Computed values

rubidium fluoride (Fm-3m, #225) by DFT (LDA) → volume 20 Å³/atom; vs measured: volume 22.43 Å³/atom (diffraction)
Pd2CoHf3Ge3(010) slab (Amm2, #38), t_film = 11.8 Å by DFT (PBE) → density of states within about 0.2 eV of the Fermi level 0.516 states/eV per atom
GaIn5Te3Se3 (Cm, #8), nanosheet, 1L by DFT (r2SCAN) → ionization energy 5.8 eV
InBP2 (R3m), (11-20) surface, 5.4 Å film by DFT (PBEsol) → mean distance to the nearest neighbour 2.072 Å, distance between the film's outermost nuclei 4.341 Å, shortest distance between two atoms 1.903 Å
Al5GaP6 (Pm, #6), neutral interstitial P (P_{i}), 24-site supercell, all Δμ = 0 relative to the elemental phases by DFT (r2SCAN) (remark: doubtful: it includes the strain energy of another functional's geometry) → formation energy 4.1 eV
MoWSe3Te (C2/m, #12), nanosheet, 2L by DFT (r2SCAN) → ionization energy 4.7 eV
V3TiO8 (P2/m, #10) by DFT (PBEsol) → lattice constant a 4.553 Å, lattice constant b 2.843 Å, lattice constant c 9.127 Å, density 4.620 g/cm³, mean distance to the nearest neighbour 1.903 Å, β of the conventional cell 90.33 °
AlNaSSe(11-20) slab (R3m, #160), t_film = 5.4 Å by PET-OMAD-S (machine-learned potential) → surface energy 0.6 J/m2
AlGaP2(11-20) slab (R3m, #160), t_film = 5.8 Å by DFT (PBEsol) → electron affinity 5.2 eV
Ga4In2PSb5 (Pm, #6), Hg at the In position (Hg_{In}) (next to 4 Sb), 1/4 substitution by DFT (PBE) → density of states within about 0.4 eV of the Fermi level 0.156 states/eV per atom
ScLaAs2O8 (I-4m2, #119) by MACE-MPA-0 (machine-learned potential) → formation energy -2.4 eV/atom
SbVS4 (P2/m, #10), nanosheet, 2L by DFT (LDA) (remark: doubtful) → density of states within about 0.2 eV of the Fermi level 0.306 states/eV per atom